[r2SCAN+D3(BJ)] Mo3S2SeTe3 (Cm), under an applied pressure of 2 GPa: average volume per atom = 21.1 Å³ per atom
[HSE06+D3(BJ)] Zn3Sb6Se2S (Cm): average volume per atom = 26.7 Å³ per atom
[DFT (r2SCAN)] NbV7Ru4 (Cm): average volume per atom = 13.6 Å³ per atom
[DFT-LDA] cubic barium zirconium oxide (Pm-3m): average volume per atom = 14.3 Å³ per atom [lab value: volume 14.73 Å³/atom (diffraction)]
[hybrid DFT (HSE06)] CuPtAgAl (F-43m): average volume per atom = 14.8 Å³ per atom
[rigid-ion Morse (force field)] zirconium orthogermanate (ZrGeO4) (Cmmm), under biaxial strain of +1.5% in the (001) plane: average volume per atom = 11.3 Å³ per atom [lab value: unstrained ZrGeO4 (I41/a): volume 10.41 Å³/atom (diffraction)]
[rVV10] Pt4S2Se5Te (P3m1), under biaxial strain of +1% in the (0001) plane: average volume per atom = 21.7 Å³ per atom
[PET-OMat-S (machine-learned potential)] CaSn2 (P-3m1), +1.5% uniaxial deformation along [11-20]: average volume per atom = 30.9 Å³ per atom
[PBEsol+U] GaVO4 (P2/c): average volume per atom = 9.7 Å³ per atom
[r2SCAN+rVV10] TiSn2Se6 (C2/m): average volume per atom = 25.2 Å³ per atom
[N12] CuGaSn (F-43m): average volume per atom = 18.8 Å³ per atom
[DFT (r2SCAN)] Al7P2As3Sb2 (R3m): average volume per atom = 23.9 Å³ per atom
[DFT (r2SCAN)] Mg2Ge2P3As (C2): average volume per atom = 22.7 Å³ per atom
[DFT (r2SCAN)] MgCu2SiS4 (Pmn21), +1.5% biaxial strain in the (001) plane: average volume per atom = 19.0 Å³ per atom [lab value: unstrained MgCu2SiS4 (Pmn21): volume 18.83 Å³/atom (293 K, diffraction)]
[MACE-MPA-0 (machine-learned potential)] Ti4Zn (I4/mmm): average volume per atom = 16.7 Å³ per atom
[DFT (r2SCAN)] ScPtLi2 (P4/mmm), under an applied pressure of 10 GPa: average volume per atom = 14.9 Å³ per atom
[PET-OMAD-S+D3(BJ) (machine-learned potential)] In5AsSb4 (Imm2): average volume per atom = 32.1 Å³ per atom
[DFT (r2SCAN)] ZnAl3 (C2/m): average volume per atom = 15.7 Å³ per atom
[DFT (r2SCAN)] Al4Si (I4/m): average volume per atom = 15.4 Å³ per atom
[DFT (r2SCAN)] In5As4Sb (R3m), +0.75% uniaxial strain along [11-20]: average volume per atom = 29.9 Å³ per atom
[DFT (r2SCAN)] In4GaAs5 (Imm2): average volume per atom = 27.3 Å³ per atom
[DFT (PBEsol)] Pb5GeSe6 (C2/m): average volume per atom = 27.3 Å³ per atom
[DFT (PBEsol)] RbScTe2 (P6_3/mmc): average volume per atom = 32.9 Å³ per atom
[DFT (PBEsol)] AgHgInS3 (Cm): average volume per atom = 24.4 Å³ per atom